Benchmark for UO2(C3H12N2)(SO4)2·H2O (P2/c)

Volume
- calculated, r2SCAN+rVV10: 9.26 Å³/atom
- lab: 9.48 Å³/atom (150 K, diffraction)